Ni2CuO4 (space group Fd-3m, cubic), (001) biaxial strain, ε = +1.6%
functional: GGA-PBEsol
maximum site-projected spin moment: 0.255 Bohr magnetons
strain energy: 1.698 meV per atom

Bi2Sn2Ni3 (space group C2/m, monoclinic), (001) biaxial strain, ε = +1.5%
functional: r²SCAN
average DOS within approximately ±0.2 eV of the Fermi level: 0.443 states/eV per atom
strain energy: 3.562 meV per atom
average in-plane stress (σxx + σyy)/2 (tensile > 0): 1.967 GPa

β-Mn2V2O7 (space group C2/m), +3% uniaxial strain along [100]
functional: r²SCAN
magnetization M: 0.91 μ_B/atom

Ge2CO2 (space group I-4m2, tetragonal), (001) biaxial strain, ε = +1%
functional: DFT-LDA
strain energy: 1.991 meV per atom
average in-plane stress (σxx + σyy)/2 (tensile > 0): 2.839 GPa

Pb2SnSe2Te (space group P-3m1, trigonal)
functional: RPBE
remark: doubtful: the gap is so narrow that the bands may be crossed or inverted
calculated smallest valence-to-conduction band gap at the same k-point: 0.102 eV

Hf2TiSe4Te2 (space group P3m1), +1.6% biaxial strain in the (0001) plane
functional: PBE+D3(BJ)
strain energy: 3.817 meV per atom
average in-plane stress (σxx + σyy)/2 (tensile > 0): 1.610 GPa

TaPb2ScO6 (space group Pmm2, orthorhombic)
functional: DFT-LDA
remark: doubtful
orientationally averaged effective hole mass (harmonic average): 0.523 m₀

CaSm (space group P4/mmm, tetragonal)
functional: GGA-PBEsol
V/N: 37.7 Å³ per atom

AlGaIn2S6 (space group P-6m2, hexagonal)
functional: HSE06@PBE
calculated smallest valence-to-conduction band gap at the same k-point: 1.281 eV

Mn2Hf (space group P63/mmc, hexagonal), (11-20) biaxial strain, ε = -1%
functional: DFT-LDA
V/N: 13.0 Å³ per atom
experimental value: unstrained Mn2Hf (P63/mmc): volume 14.79 Å³/atom (diffraction)

K2PtC2 (space group P-3m1), +3% uniaxial strain along [11-20], other dimensions held
functional: r²SCAN
remark: doubtful
me*: 0.26 m₀

HfGe2SiO8 (space group Cmm2, orthorhombic)
functional: HSEsol
calculated band gap: 4.41 eV

PdPt2IrSi4 (space group Pm, monoclinic)
functional: r²SCAN
V/N: 14.8 Å³ per atom

Li2NbBiO6 (space group R-3), -3% biaxial strain in the (11-20) plane
functional: r²SCAN+rVV10
remark: without LO-TO splitting
top zone-centre optical mode: 812 1/cm

NbOCl3 (space group P42/mnm), at 1.5 GPa
functional: rev-vdW-DF2
orientationally averaged effective hole mass (harmonic average): 1.417 m₀

Au3Ag3Sb2 (space group R3m, rhombohedral)
functional: GGA-PBEsol
unit-cell parameter a: 4.754 angstrom
lattice constant c: 23.27 angstrom
ρ_calc: 12.67 g/cm^3
mean nearest-neighbor separation: 2.882 angstrom
smallest first-neighbour distance of silver: 2.851 angstrom
first-shell Ag bond distance (max.): 3.366 angstrom

Ge3SiO8 (space group R-3), +1.6% uniaxial strain along [1-100]
functional: GGA-PBEsol
me*: 0.20 m₀

LaCuOSe (space group P4/nmm), +2% biaxial strain in the (001) plane
functional: GGA-PBE
remark: without LO-TO splitting
top zone-centre optical mode: 406 1/cm

HfZrTi2Si4 (space group Pm)
functional: GGA-PBE
V/N: 16.3 Å³ per atom

TaSe2, isolated sheet, εxx = +1.5%, other strain components zero, x ∥ shortest lattice vector
functional: GGA-PBE
softest optical mode frequency at q = 0 (negative if unstable): 128.7 1/cm

LiNbO3-type FeInO3
functional: r²SCAN
remark: not the ground state
maximum site-projected spin moment: 4.143 Bohr magnetons

MoNbN2 (space group P-3m1, trigonal), -4.5% strain along [0001], no Poisson relaxation
functional: r²SCAN
remark: doubtful
strain energy: 57.51 meV per atom

Mo3WTe8 (space group Pmm2, orthorhombic), shear strain of +4.5% between the [010] and [001] directions
functional: GGA-PBE
calculated smallest valence-to-conduction band gap at the same k-point: 0.822 eV

zinc-blende AlAs (space group F-43m), -1.5% uniaxial strain along [111]
functional: GGA-PBEsol
unit-cell parameter a: 5.666 angstrom
ρ_calc: 3.723 g/cm^3
mean nearest-neighbor separation: 2.442 angstrom
smallest first-neighbour distance of arsenic: 2.442 angstrom
first-shell As bond distance (max.): 2.457 angstrom
mean transverse strain ε_trans: 0.330 %
experimental value: unstrained AlAs (F-43m): a = 5.662 Å; unstrained AlAs (cubic, F-43m): density 3.76 g/cm³ (300 K)